{"formula": "Ge5C", "sg": "No. 119", "xc": "DFT-PBE", "volume [Å³ per atom]": 19.7}
{"formula": "Zr2LaKO6", "sg": "No. 123", "xc": "DFT-PBE", "bulk modulus [GPa]": 155}
{"formula": "SiO2", "sg": "No. 180", "xc": "PW91", "computed smallest direct gap [eV]": 6.064, "experiment": "SiO2 (P42/mnm): optical gap = 8.75 eV (single crystal, 290 K, optical absorption threshold)"}
{"formula": "GaAgSiO4", "sg": "No. 24", "case": "P = 3 GPa", "xc": "DFT-PBEsol", "volume [Å³ per atom]": 11.9}
{"formula": "Sc3InN4", "sg": "No. 25", "xc": "DFT-PBE", "density [g/cm³]": 4.557, "mean distance to the nearest neighbour [Å]": 2.148, "lattice constant a [Å]": 3.744, "lattice constant b [Å]": 4.577, "lattice constant c [Å]": 6.501, "mean distance from the Sc site to its 4 nearest neighbours [Å]": 2.184}
{"formula": "SiGe", "sg": "I-4m2", "xc": "DFT-PBEsol", "formation energy [eV per atom]": 0.22}
{"formula": "VZrSiGe", "sg": "No. 25", "xc": "DFT (LDA)", "volume [Å³ per atom]": 15.6}
{"formula": "InBTeF4", "sg": "No. 216", "xc": "DFT (LDA)", "remark": "doubtful", "density of states within about 0.2 eV of the Fermi level [states/eV per atom]": 0.089}
{"formula": "PbSi3C4", "sg": "No. 156", "case": "+1.5% axial strain along [11-20] at fixed cross-section", "xc": "r2SCAN0", "computed smallest direct gap [eV]": 2.753}
{"formula": "CdZn5S3Se3", "sg": "P3m1", "case": "+2.25% shear strain between [1-100] and [11-20]", "xc": "DFT-PBE", "electron effective mass [electron masses]": 0.12}
{"formula": "Al2Cu", "sg": "No. 139", "xc": "MACE-MPA-0 (machine-learned potential)", "elastic constant C11 [GPa]": 123.0, "elastic constant C12 [GPa]": 87.73, "elastic constant C13 [GPa]": 66.61, "elastic constant C33 [GPa]": 144.0, "elastic constant C44 [GPa]": -2.44}
{"formula": "HfTiW2Si4", "sg": "Pmm2", "xc": "r2SCAN+rVV10", "density of states within about 0.2 eV of the Fermi level [states/eV per atom]": 0.428}
{"formula": "TiHfCO", "sg": "R3m", "xc": "DFT (LDA)", "density of states within about 0.2 eV of the Fermi level [states/eV per atom]": 0.351, "mean Fermi velocity [10⁵ m/s]": 5.421}
{"formula": "AuSbTeSe", "sg": "R3m", "xc": "DFT-PBEsol", "formation energy [eV per atom]": -0.07}
{"formula": "Mg2SnCdO4", "sg": "No. 44", "xc": "DFT-PBEsol", "computed smallest direct gap [eV]": 1.705}
{"formula": "NbAs", "sg": "No. 109", "case": "+1.2% (001) biaxial strain", "xc": "DFT-PBEsol", "energy relative to the unstrained cell [meV/atom]": 4.856, "mean in-plane stress, positive in tension [GPa]": 3.910}
{"formula": "LaGdO2S", "sg": "P3m1", "case": "+1.5% uniaxial strain along [11-20]", "xc": "MACE-MPA-0 (machine-learned potential)", "energy relative to the unstrained cell [meV/atom]": 1.569, "uniaxial stress, positive in tension [GPa]": 1.791}
{"formula": "FeB-type HfSi", "xc": "DFT-PBE", "remark": "doubtful: it includes the strain energy of another functional's geometry", "formation energy [eV per atom]": -0.80, "experiment": "formation enthalpy = -142 kJ/mol (298 K)"}
{"formula": "CdHf2", "sg": "No. 139", "xc": "DFT-PBE", "volume [Å³ per atom]": 22.0}
{"formula": "NbMoTe4", "sg": "Cm", "xc": "r2SCAN+rVV10", "density of states within about 0.2 eV of the Fermi level [states/eV per atom]": 0.530}
{"formula": "AlLiO2", "sg": "No. 160", "xc": "HSE06@PBE", "computed band gap [eV]": 7.06}
{"formula": "Ga4CoY", "sg": "No. 63", "xc": "DFT-PBE", "magnetic moment [μB per atom]": 0.00}
{"formula": "ZnMg3O4", "sg": "No. 25", "case": "-1.5% (010) biaxial strain", "xc": "HSE06@PBE", "computed band gap [eV]": 3.80}
{"formula": "SnGeSiN4", "sg": "No. 11", "case": "-1% (001) biaxial strain", "xc": "MACE-MPA-0+D3(BJ) (machine-learned potential)", "energy relative to the unstrained cell [meV/atom]": 1.972, "mean in-plane stress, positive in tension [GPa]": -2.430}
{"formula": "AlGaNSb", "sg": "No. 25", "xc": "DFT-PBEsol", "density of states within about 0.2 eV of the Fermi level [states/eV per atom]": 0.304, "mean Fermi velocity [10⁵ m/s]": 7.595}
{"formula": "Ni3Ag2P", "sg": "No. 166", "xc": "DFT-PBE", "density of states within about 0.2 eV of the Fermi level [states/eV per atom]": 0.703}
{"formula": "Al2AsSb", "sg": "P4/mmm", "case": "at 2 GPa", "xc": "DFT (LDA)", "density of states within about 0.2 eV of the Fermi level [states/eV per atom]": 0.513}
{"formula": "Ga2AsBi", "sg": "No. 115", "xc": "SevenNet-0 (machine-learned potential)", "lowest optical phonon at the zone centre (negative if imaginary) [cm⁻¹]": 58.31}
{"formula": "Sn4In2CuAg9", "sg": "No. 8", "case": "uniaxial strain ε = +1% along [100]", "xc": "DFT (LDA)", "density of states within about 0.4 eV of the Fermi level [states/eV per atom]": 0.289}
{"formula": "Zn8Cd2S8TeSe", "sg": "No. 6", "case": "uniaxial strain ε = +1.5% along [100]", "xc": "PET-OMat-S (machine-learned potential)", "volume [Å³ per atom]": 22.7}
{"formula": "Tl3Ge", "sg": "P63/mmc", "case": "on the lattice of Tl3Pb", "xc": "DFT-PBEsol", "remark": "doubtful", "density of states within about 0.2 eV of the Fermi level [states/eV per atom]": 0.576}
{"formula": "dyscrasite (Ag3Sb)", "sg": "No. 25", "xc": "DFT-PBEsol", "volume [Å³ per atom]": 18.9, "experiment": "volume = 18.69 Å³/atom (diffraction)"}